Computed values

La₂Ni₂In (P4/mbm) was studied in r2SCAN, where its lattice constant a equals 7.627 Å, its c equals 3.868 Å, its calculated density equals 7.528 g/cm^3, its mean nearest-neighbour (NN) spacing equals 2.799 Å and its shortest interatomic distance equals 2.535 Å. In experiments on it, a = 7.645, c = 3.891 Å (tetragonal Mo2FeB2 type, single crystal, powder XRD).